Calculated properties

In experiments on HfO2 (monoclinic, P21/c), the smallest direct gap is 5.61 eV (powder, 300 K, diffuse reflectance). DFT-r2SCAN predicts that anatase HfO2 has a calculated smallest valence-to-conduction band gap at the same k-point of 5.311 eV.